Simulation summary

| Formula | Space group | Case | Method | Remark | Result | expt. |
|---|---|---|---|---|---|---|
| Pd2Pt2Cd8MgZn3 | No. 42 | - | PBE | - | avg. distance from Mg to its 12 NNs 2.959 Å | - |
| WSSe | - | sheet | HSE06 | - | E_vac − E_CBM 3.5 eV | - |
| indium gallium aluminum antimonide InGaAlSb3 | No. 44 | (100) facet, film thickness 8.9 Å | PBEsol | - | E_vac − E_CBM 4.0 eV | - |
| BAs | No. 194 | sheet, 3L | optB88-vdW | - | E_vac − E_CBM 4.9 eV | - |
| LiAlBr4 | Cmmm | (100) surface, 16.8 Å film | PBEsol | - | E_vac − E_CBM 5.4 eV | - |
| beta-SiC(110) surface | - | H-passivated thin film, t = 6.2 Å | PBE0@PBE | - | theoretical band gap Eg 4.1 eV | bulk SiC (F-43m): band gap = 2.3 eV |
| titanium tin tantalum sulfide TiSnTaS6 | No. 156 | neutral S-site vacancy (site 3 of 6), periodic cell with 36 atoms | PBE+D3(BJ) | - | density of states within about 0.4 eV of the Fermi energy 0.276 states/eV per atom | - |
| Al2Cu intermetallic | No. 10 | (001) facet, film thickness 19.6 Å | r2SCAN+rVV10 | - | work function φ 4.4 eV | - |
| ScGaAl2SiO8 | No. 8 | - | SevenNet-0 (machine-learned potential) | doubtful: the cell and its end members may not have kept one structure | ΔH_mix relative to Ga2Al2SiO8 (Cm) and Sc2Al2SiO8 (Cm) 39.63 meV/atom | - |
| Ga2AlP2Sb(11-20) surface | No. 156 | film thickness 8.1 Å | HSE03 | - | E_vac − E_CBM 3.9 eV | - |
| hafnium titanium tin sulfide Hf2TiSnS8 | No. 10 | sheet, 2L | HSE06 | - | E_vac − E_CBM 5.7 eV | - |
| HfTiTe4 | P-3m1 | neutral Ti-on-Te antisite (next to 3 Hf), 24-atom cell | PBE+D3(BJ) | - | average displacement of first-nearest-neighbor atoms away from the defect site -0.154 Å; maximum host-atom displacement 0.213 Å | - |
| MgZnO2 | P3m1 | neutral Mg vacancy (site 3 of 4), 48-atom cell, from the pure elements | MACE-MPA-0+D3(BJ) (machine-learned potential) | - | formation enthalpy 7.3 eV | - |
| GaAlNP | P3m1 | (11-20) surface, 6.9 Å film | WC | - | ionization energy 5.2 eV | - |
| Al2Ni | P-3m1 | neutral Al vacancy, 27-atom cell | LDA | - | density of states within about 0.4 eV of the Fermi energy 0.465 states/eV per atom | - |
| zirconium titanium nitride ZrTiN2 | No. 187 | Ta on the Zr site, 11.1% Ta doping | r2SCAN | - | density of states within about 0.4 eV of the Fermi energy 0.324 states/eV per atom | - |
| La2Zn17 intermetallic | No. 166 | - | r2SCAN | - | density of states within about 0.4 eV of the Fermi energy 0.253 states/eV per atom | - |
| Sc3InN4 | Pmmm | Al substituting for In, 1 in 4 | PBEsol | - | ΔE_sub -2.6 eV | - |
| hexagonal WN(11-20) surface | No. 187 | film thickness 7.2 Å | PBEsol | - | work function φ 4.6 eV | WN (phase not stated): work function = 5 eV (capacitor top electrode material) |
| hafnium titanium selenide HfTiSe4 | No. 12 | sheet, 3L | PBE+D3(BJ) | - | cleavage energy 0.5 J/m2 | - |
| ReMo2O9 | P-3m1 | - | MACE-MPA-0 (machine-learned potential) | - | average volume per atom 14 Å3/atom | - |
| InGaSeTe | No. 156 | I on the Te site (next to 3 Ga), 1 of 8 replaced | LDA | - | theoretical HOMO-LUMO gap 0.000 eV | - |
| tungsten molybdenum oxide WMoO6 | No. 85 | - | r2SCAN | doubtful: it includes the strain energy of another functional's geometry | ΔHf -2.2 eV per atom | - |
| BiSb3Se2Te4 | No. 8 | - | PBE+D3(BJ) | - | avg. distance from Te to its 3 NNs 3.075 Å | - |